{"formula": "monoclinic CuF2", "sg": "P21/c", "experimental value": "volume 11.57 Å³/atom (diffraction)", "xc": "r²SCAN+rVV10", "atomic volume [Å³/atom]": 11.3}
{"formula": "Nd2O7Zr2", "sg": "No. 227", "experimental value": "volume 13.86 Å³/atom (diffraction)", "xc": "DFT-PBEsol", "atomic volume [Å³/atom]": 13.7}
{"formula": "β-CdTeO3", "sg": "Pnma", "experimental value": "volume 14.95 Å³/atom (293 K, diffraction)", "xc": "vdW-DF-cx", "atomic volume [Å³/atom]": 14.7}
{"formula": "FeB-type HfSi", "sg": "Pnma", "experimental value": "volume 16.97 Å³/atom (diffraction)", "xc": "optB88-vdW", "atomic volume [Å³/atom]": 17.2}
{"formula": "CsNO3", "sg": "P31", "experimental value": "volume 17.70 Å³/atom (diffraction)", "xc": "optB86b-vdW", "atomic volume [Å³/atom]": 17.3}
{"formula": "α-O2Se", "experimental value": "volume 14.58 Å³/atom (139 K, diffraction)", "xc": "revTPSS", "atomic volume [Å³/atom]": 15.4}
{"formula": "skutterudite EuOs4Sb12", "xc": "DFT-PBE", "atomic volume [Å³/atom]": 24.7}
{"formula": "cubic Laves phase Ir2Lu", "experimental value": "volume 17.30 Å³/atom (diffraction)", "xc": "DFT-PBE", "atomic volume [Å³/atom]": 17.7}
{"formula": "rutile O2Ru", "experimental value": "volume 10.45 Å³/atom (diffraction)", "xc": "B3LYP", "atomic volume [Å³/atom]": 10.8}
{"formula": "wulfenite (PbMoO4)", "sg": "I41/a", "experimental value": "volume 14.90 Å³/atom (diffraction)", "xc": "r²SCAN, at 300 K with vibrations", "atomic volume [Å³/atom]": 15.2}
{"formula": "Na", "sg": "No. 229", "experimental value": "volume 37.71 Å³/atom (5 K, diffraction)", "xc": "DFT (r2SCAN)", "atomic volume [Å³/atom]": 37.7}
{"formula": "Cl3Er", "sg": "No. 12", "xc": "rev-vdW-DF2", "atomic volume [Å³/atom]": 29.3}
{"formula": "β-AlF6K3", "xc": "rev-vdW-DF2", "atomic volume [Å³/atom]": 15.3}
{"formula": "C15 ZrCr2", "sg": "Fd-3m", "experimental value": "volume 15.65 Å³/atom (diffraction)", "xc": "r²SCAN, at 300 K with vibrations", "atomic volume [Å³/atom]": 16.9}
{"formula": "D019 Al3Y", "xc": "HSE06+D3", "atomic volume [Å³/atom]": 18.6}
{"formula": "Ag2NbP2S8", "sg": "No. 62", "experimental value": "volume 20.92 Å³/atom (diffraction)", "xc": "vdW-DF-cx", "atomic volume [Å³/atom]": 20.7}
{"formula": "vulcanite CuTe", "experimental value": "volume 21.37 Å³/atom (diffraction)", "xc": "PBE0", "atomic volume [Å³/atom]": 24.3}
{"formula": "Cd2EuP2", "sg": "No. 164", "xc": "DFT-PBE", "atomic volume [Å³/atom]": 23.3}
{"formula": "AuEuSb", "sg": "No. 194", "experimental value": "volume 26.70 Å³/atom (diffraction)", "xc": "DFT-PBEsol", "atomic volume [Å³/atom]": 25.4}
{"formula": "AlB2-type LuB2", "sg": "P6/mmm", "experimental value": "volume 11.26 Å³/atom (diffraction)", "xc": "B3LYP", "atomic volume [Å³/atom]": 11.4}
{"formula": "GeIr", "sg": "No. 62", "experimental value": "volume 15.37 Å³/atom (diffraction)", "xc": "PET-MAD (a learned potential that was trained on r²SCAN), at its own relaxed structure and not DFT's", "atomic volume [Å³/atom]": 15.7}
{"formula": "NdPO4", "sg": "P21/c", "experimental value": "volume 12.14 Å³/atom (diffraction)", "xc": "BLYP", "atomic volume [Å³/atom]": 13.0}
{"formula": "gamma-BrCu", "sg": "No. 216", "experimental value": "volume 23.03 Å³/atom (diffraction)", "xc": "rev-vdW-DF2", "atomic volume [Å³/atom]": 22.9}
{"formula": "CuSO4", "sg": "Pnma", "experimental value": "volume 11.30 Å³/atom (diffraction)", "xc": "HSEsol", "atomic volume [Å³/atom]": 11.1}